| compound | space group | system | theory | remark | result | measured |
|---|---|---|---|---|---|---|
| Ni5Co4Fe3 | P2/m, No. 10 | - | PBEsol | - | calculated band gap Eg 0.00 eV | - |
| Os3LuB2 | P6/mmm, No. 191 | biaxially strained by +1.6% in the (10-10) plane, cell otherwise fixed | r2SCAN | - | average nearest-neighbor distance ⟨dNN⟩ 2.353 Å; shortest B–X distance (X in the first shell) 2.211 Å; longest B bond length in the first coordination shell 2.212 Å | - |
| indium(III) arsenide | Pmmn, No. 59 | - | PBE+D3(BJ) | doubtful | average Fermi velocity 10.04 10⁵ m/s | - |
| GeSi2O6 | C2, No. 5 | under uniaxial strain of +2% in the [001] direction | optB88-vdW | - | calculated Eg^dir 4.839 eV | - |
| TiSi7C8 | P3m1, No. 156 | ε_biax = -1.5% in the (0001) plane | GFN1-xTB (tight binding) | - | strain energy per atom 7.529 meV per atom; mean in-plane stress σ∥ (positive = tensile) -7.261 GPa | - |
| Al3Mn2Y | P6/mmm, No. 191 | - | LDA (VWN) | - | net magnetic moment μ 0.77 μ_B/atom | - |
| Mn2Sb2Te5 | P-3m1, No. 164 | - | PBE+D3(BJ) | - | net magnetic moment μ 1.07 μ_B/atom | - |
| FeSi-type ruthenium monosilicide | P213, No. 198 | - | PET-MAD-S 1.6 (machine-learned potential) | - | longitudinal sound speed in the polycrystalline material 5.605 km s⁻¹; polycrystalline shear wave velocity 2.926 km s⁻¹; elastic Debye temperature θD 413.3 K | - |
| tricobalt tetrasulfide | Fd-3m, No. 227 | under uniaxial strain of -1.5% in the [001] direction | PBE | - | DOS within ~0.4 eV of EF 0.604 states/eV per atom | - |
| Al6Co2Pt | Immm, No. 71 | - | PET-OMat-S (machine-learned potential) | - | formation energy -0.50 eV/atom | - |
| Sr3BaF8 | R-3m, No. 166 | ε_biax = +1% in the (0001) plane | PBEsol | - | average volume per atom 17.1 Å³/atom | - |
| Ga7Te10 | R32 | -1.2% uniaxial strain along [1-100] | HSE06@PBE | - | calculated Eg^dir 1.609 eV | - |
| PbSn2Si | P21/m, No. 11 | - | MACE-MPA-0 (machine-learned potential) | without LO-TO splitting | highest Γ-point phonon frequency 265 cm-1 | - |
| SbB3P4 | R3m, No. 160 | under 3 GPa pressure | GFN1-xTB (tight binding) | - | average volume per atom 13.6 Å³/atom | - |
| Cs2Sn2Cl3Br3 | Pmmm | - | PW91 | doubtful: it includes the strain energy of another functional's geometry | energy per atom referenced to the P-4m2 atomic arrangement -2.891 meV per atom | - |
| BaClI | F-43m | - | PET-MAD-S 1.6 (machine-learned potential) | - | average volume per atom 40.9 Å³/atom | - |
| titanium monoxide | P63/mmc, No. 194 | - | PBE | - | average Fermi velocity 1.990 10⁵ m/s | - |
| Cu3Au-type Ir3Ta | - | ε_biax = +2.25% in the (001) plane | CHGNet 0.3.0 (machine-learned potential) | - | average volume per atom 15.3 Å³/atom | unstrained Ir3Ta (Pm-3m): volume 14.67 Å³/atom (diffraction) |
| NiAs-type CrTe | P63/mmc | - | PBEsol | - | unit cell dimension a 4.032 Å; c lattice constant 5.926 Å; mass per unit volume 7.148 g cm⁻³; average nearest-neighbor distance ⟨dNN⟩ 2.759 Å; shortest Cr–X distance (X in the first shell) 2.759 Å; longest Cr bond length in the first coordination shell 2.963 Å | a = 3.981, c = 6.211 Å (NiAs type) |
| hexabromodisilane | C2/m, No. 12 | +3.38% shear, axes [100] and [010] | rev-vdW-DF2 | - | strain energy per atom 0.801 meV per atom; σ_shear 0.230 GPa | - |
| NbMo2TiS8 | P3m1, No. 156 | - | LDA | doubtful: it includes the strain energy of another functional's geometry | formation energy -1.17 eV/atom | - |
| Rb2SnI6 | Fm-3m | -1.2% biaxial strain in the (001) plane | PBE | - | average volume per atom 46.1 Å³/atom | unstrained Rb2SnI6 (Fm-3m): volume 43.36 Å³/atom (diffraction) |
| nickel(II) selenide | P4/nmm, No. 129 | at the lattice parameters of CuSe | LDA | - | calculated band gap Eg 0.00 eV | - |
| LiAsSe2 | P4/mmm, No. 123 | - | PBE | - | average Fermi velocity 3.486 10⁵ m/s | - |
| AlGaSb2 | R3m, No. 160 | - | PET-MAD-S 1.6+D3(BJ) (machine-learned potential) | without LO-TO splitting | highest Γ-point phonon frequency 324 cm-1 | - |
| Zn3HgS2Se2 | Cm, No. 8 | under uniaxial strain of -1.5% in the [100] direction | PBEsol | - | strain energy per atom 1.481 meV per atom; σ_uniaxial (tensile > 0) -1.225 GPa | - |
| orthorhombic nickel germanide | Pnma, No. 62 | biaxially strained by +3% in the (001) plane, cell otherwise fixed | PBEsol | - | average nearest-neighbor distance ⟨dNN⟩ 2.357 Å; shortest Ni–X distance (X in the first shell) 2.357 Å; longest Ni bond length in the first coordination shell 2.824 Å | - |
| NiFe | C2/m | +3% uniaxial strain along [010] | PBE | - | longest Fe bond length in the first coordination shell 2.584 Å; ⟨ε⊥⟩ -0.879 % | - |
| Pb3CuZr5 | P63/mcm, No. 193 | - | EAM (force field) | doubtful: it relaxed to a cell whose proportions differ from the given one's by over 8% | average volume per atom 26.2 Å³/atom | - |
| PtZrS4 | P2/m, No. 10 | under uniaxial strain of -1.5% in the [010] direction | PET-OMat-S+D3(BJ) (machine-learned potential) | - | average volume per atom 19.8 Å³/atom | - |
| hafnium orthosilicate | Cmmm, No. 65 | - | HSE06 | - | calculated band gap Eg 3.41 eV | HfSiO4 (amorphous): band gap 6.0 eV |
| MnCaC2O6 | R-3, No. 148 | - | LDA+U | - | largest local spin magnetic moment μ_spin 4.556 Bohr magnetons | - |